[r²SCAN] orthorhombic OsB2 (Pmmn): lattice constant a = 2.881 Å, lattice constant b = 4.693 Å, lattice constant c = 4.080 Å, density = 12.75 g/cm³, mean distance to the nearest neighbour = 1.939 Å, shortest distance from B to its first shell of neighbours = 1.824 Å; vs experiment: a = 4.684, b = 2.871, c = 4.075 Å (on the paper's own axes), density = 12.828 g/cm³ (X-ray)
[PBE] SnSi6C7 (R3m), -2% biaxial strain parallel to (11-20): strain normal to the (11-20) plane = 0.820 %
[LDA] RuNbN2 (P3m1): formation energy = -0.75 eV per atom
[PBE] CdMgSTe (R3m), +3% biaxial strain in (10-10), no Poisson relaxation: mean distance to the nearest neighbour = 2.664 Å, shortest distance from S to its first shell of neighbours = 2.604 Å, longest distance from S to its first shell of neighbours = 2.645 Å
[rev-vdW-DF2] B2NAs (P-6m2) (remark: without LO-TO splitting): highest zone-center phonon = 1187 cm⁻¹
[PBE] Mg2PbSbBr3 (P4/mmm): density of states within about 0.2 eV of the Fermi level = 0.132 states/eV per atom
[PBE] BaCu2PCl (I4mm): lowest optical phonon at the zone centre (negative if imaginary) = 10.26 cm⁻¹
[rev-vdW-DF2] WMoTe4 (P-6m2), +1.5% biaxial strain in (0001), no Poisson relaxation: mean distance to the nearest neighbour = 2.745 Å, shortest distance from Te to its first shell of neighbours = 2.742 Å, longest distance from Te to its first shell of neighbours = 2.747 Å
[PBEsol] NiCu5 (P4/mmm), +0.5% [100] uniaxial strain: lattice constant c = 10.58 Å, density = 9.324 g/cm³, mean distance to the nearest neighbour = 2.492 Å, shortest distance from Ni to its first shell of neighbours = 2.472 Å, longest distance from Ni to its first shell of neighbours = 2.523 Å, mean transverse strain = -0.176 %
[PET-MAD-S 1.6 (machine-learned potential)] Ge3C (P-3m1): volume = 17.1 Å³ per atom
[PET-OMat-S (machine-learned potential)] Nb2TiVS8 (Cm), +1% biaxial strain parallel to (001): volume = 22.3 Å³ per atom
[LDA] Ga3NPAs (P3m1): formation energy = -0.28 eV per atom